Simulation summary

| Compound | Space group | experiment | Theory | Remark | Result |
|---|---|---|---|---|---|
| K2NaO4Ru | P2/c | - | DFT-r2SCAN | - | largest local moment 1.44 Bohr magnetons; magnetic polarization J 0.00 T; min(E_non-FM) − EFM -74.5 meV per magnetic atom |
| CaO2 | Immm | - | DFT-HSE06 | - | calculated lowest direct bandgap 4.66 eV |
| Tl2Pt3SeS3 | P-1 | - | r2SCAN+rVV10 | - | heat of formation -0.45 eV per atom |
| Mn2Po4Zn | Fd-3m | - | DFT-r2SCAN | - | density ρ 7.91 g/cm3; energy relative to competing phases 36 meV per atom; cohesive energy of the solid 2.62 eV per atom; total DOS at the Fermi energy 0.40 per eV per atom |
| Ge2LaMn2 | I4/mmm | saturation moment per atom = 0.62 μB (single crystal, 0 K, magnetization) | DFT-PBEsol | - | total magnetic moment per atom 0.00 μB per atom |
| B2As4O9 | R3 | - | r2SCAN+rVV10 | - | density ρ 3.40 g/cm3; energy relative to competing phases 81 meV per atom; cohesive energy of the solid 5.01 eV per atom |
| Ni5Rb2Se5 | I4/m | - | DFT-PBEsol | - | atomic volume 20.9 Å³/atom |
| MnNaO2 | I-42d | MnNaO2 (C2/m): ordered moment = 2.92 μB (for Mn, neutron powder diffraction) | r2SCAN+U | - | largest local moment 3.15 Bohr magnetons; magnetic polarization J 0.00 T; min(E_non-FM) − EFM -43.5 meV per magnetic atom |
| Mg2NbSn2Ti3 | Pmm2 | - | DFT-r2SCAN | - | density ρ 5.74 g/cm3; cohesive energy of the solid 3.97 eV per atom; total DOS at the Fermi energy 0.70 per eV per atom |
| Cr2O6V | P2_1 | - | DFT-HSE06 | - | Eg (HSE06) 0.73 eV |
| Br3RbSr | Cmcm | - | DFT-HSE06 | - | calculated lowest direct bandgap 5.68 eV |
| As2K2Pd | Cmcm | - | DFT-r2SCAN | - | density ρ 4.15 g/cm3; cohesive energy of the solid 2.75 eV per atom; total DOS at the Fermi energy 0.647 per eV per atom |
| LaSe2Tl | P6_3/mmc | - | r2SCAN+rVV10 | - | density ρ 6.55 g/cm3; energy relative to competing phases 7 meV per atom; cohesive energy of the solid 4.63 eV per atom |
| LaNaS2 | R-3m | - | r2SCAN+rVV10 | - | density ρ 3.67 g/cm3; cohesive energy of the solid 4.97 eV per atom |
| scheelite-type NaIO4 | I41/a | - | DFT-HSE06 | - | calculated lowest direct bandgap 3.95 eV |
| BeMgO2 | Pna2_1 | - | DFT-r2SCAN | - | atomic volume 9.0 Å³/atom |
| C2ReU2 | I4/mmm | - | DFT-r2SCAN | - | heat of formation -0.18 eV per atom |
| Cs2F6InLa | Fm-3m | - | DFT-PBE | - | heat of formation -3.03 eV per atom |
| BMnO4V | Pnma | - | DFT-r2SCAN | the magnetic order is undecided | total magnetic moment per atom 0.00 μB per atom |
| RbCoO2 | Cmcm | - | r2SCAN+rVV10 | - | atomic volume 18.9 Å³/atom |
| As2O6Sr | P-31m | - | G0W0 with the Bethe-Salpeter equation (from r2SCAN) | estimated for the indirect exciton, with the direct one at 6.01 eV | calculated optical gap E_opt from G_0W_0 plus the Bethe-Salpeter equation 5.70 eV |
| C3Lu2N6 | P6/mmm | - | DFT-HSE06 | - | calculated lowest direct bandgap 4.13 eV |
| SbSe2Tl | P2_1/m | - | r2SCAN+rVV10 | - | heat of formation -0.38 eV per atom |
| S7Si2Zn3 | P1 | - | DFT-r2SCAN | - | density ρ 3.20 g/cm3; energy relative to competing phases 39 meV per atom; cohesive energy of the solid 3.70 eV per atom |